Calculated properties

According to r²SCAN+rVV10, Fe3Pd8 in C2/m, #12 has a largest atomic magnetic moment of 3.51 μ_B, a net magnetization of 0.91 T, an abs(P(EF)) of 50 % and an energy by which FM order is favored over the best competing order of 41 meV per magnetic atom. At the DFT (r2SCAN) level, 4H-BaMnO3 shows a largest atomic magnetic moment of 2.42 μ_B, a net magnetization of 0.00 T and an energy by which FM order is favored over the best competing order of -88 meV per magnetic atom. When BaMnO3 (P63cm) is measured, the ordered moment is 1.31 μB (for Mn, at 1.7 K, by neutron diffraction, on a powder). According to r²SCAN+U, Ba8InCr7F40 in P1 (remark: the magnetic order is undecided) has a largest atomic magnetic moment of 2.38 μ_B, a net magnetization of 0.04 T and an energy by which FM order is favored over the best competing order of -1 meV per magnetic atom. At the DFT (r2SCAN) level, FeNiPt2 in P4/mmm shows a largest atomic magnetic moment of 3.48 μ_B, a net magnetization of 1.11 T and an abs(P(EF)) of 52 %. At the r²SCAN+rVV10 level, MgMnTe2 in P-4m2, #115 shows a largest atomic magnetic moment of 4.36 μ_B, a net magnetization of 0.00 T and an energy by which FM order is favored over the best competing order of -59 meV per magnetic atom. According to r²SCANh, BaMnO4 in Pnma (remark: the magnetic order is undecided) has a largest atomic magnetic moment of 0.78 μ_B, a net magnetization of 0.13 T and an energy by which FM order is favored over the best competing order of 1 meV per magnetic atom. At the DFT (r2SCAN) level, GdNi3AlB in P6/mmm, #191 shows a largest atomic magnetic moment of 7.17 μ_B, a net magnetization of 1.16 T, an abs(P(EF)) of 27 % and an energy by which FM order is favored over the best competing order of 21 meV per magnetic atom. According to DFT (r2SCAN), CeNi4In in F-43m, #216 (remark: the magnetic order is undecided) has a largest atomic magnetic moment of 0.15 μ_B, a net magnetization of 0.05 T, an abs(P(EF)) of 5 % and an energy by which FM order is favored over the best competing order of 1 meV per magnetic atom. At the r²SCAN+U+rVV10 level, Ni3Si2O5(OH)4 in P31m (remark: the magnetic order is undecided) shows a largest atomic magnetic moment of 1.71 μ_B, a net magnetization of 0.40 T and an energy by which FM order is favored over the best competing order of 0.0 meV per magnetic atom. At the DFT (r2SCAN) level, Dy3U2Ru4 in I4/mmm, #139 (remark: 4f moments left out) shows a largest atomic magnetic moment of 1.21 μ_B, a net magnetization of 0.15 T, an abs(P(EF)) of 47 % and an energy by which FM order is favored over the best competing order of 5 meV per magnetic atom. According to r²SCAN+rVV10, FeNbSe3 in P-31c, #163 has a largest atomic magnetic moment of 3.31 μ_B, a net magnetization of 0.07 T, an abs(P(EF)) of 13 % and an energy by which FM order is favored over the best competing order of -82 meV per magnetic atom. At the r²SCAN+rVV10 level, O3-type NaCrS2 in R-3m, #166 (remark: the magnetic order is undecided) shows a largest atomic magnetic moment of 2.81 μ_B, a net magnetization of 0.50 T and an energy by which FM order is favored over the best competing order of 0.0 meV per magnetic atom. Experimentally, it has an ordered moment of 2.48 μB (for Cr, powder neutron diffraction). According to DFT (r2SCAN), FeAl31O48 in R3, #146 (remark: the magnetic order is undecided) has a largest atomic magnetic moment of 3.86 μ_B, a net magnetization of 0.09 T and an energy by which FM order is favored over the best competing order of 0.0 meV per magnetic atom. According to HSEsol, In2V2O7 in Cm, #8 has a largest atomic magnetic moment of 0.75 μ_B and a net magnetization of 0.16 T. At the DFT (r2SCAN) level, LuFe4B in P6/mmm shows a largest atomic magnetic moment of 2.77 μ_B, a net magnetization of 1.28 T, an abs(P(EF)) of 6 % and an energy by which FM order is favored over the best competing order of 26 meV per magnetic atom. In the lab, it shows a saturation moment per atom of 0.87 μB (CeCo4B type, 4.2 K). At the DFT (r2SCAN) level, Hf6FeAl2 in P-62m shows a largest atomic magnetic moment of 1.27 μ_B, a net magnetization of 0.00 T, an abs(P(EF)) of 0.00 % and an energy by which FM order is favored over the best competing order of -20 meV per magnetic atom.